DFT results

r2SCAN predicts that V3FeB2 in Pmm2 has an energy of formation of -0.60 eV per atom.
r2SCAN predicts that CrB-type strontium monogermanide has a volume of 28.8 Å³ per atom. When it is measured, the volume is 28.46 Å³/atom (diffraction).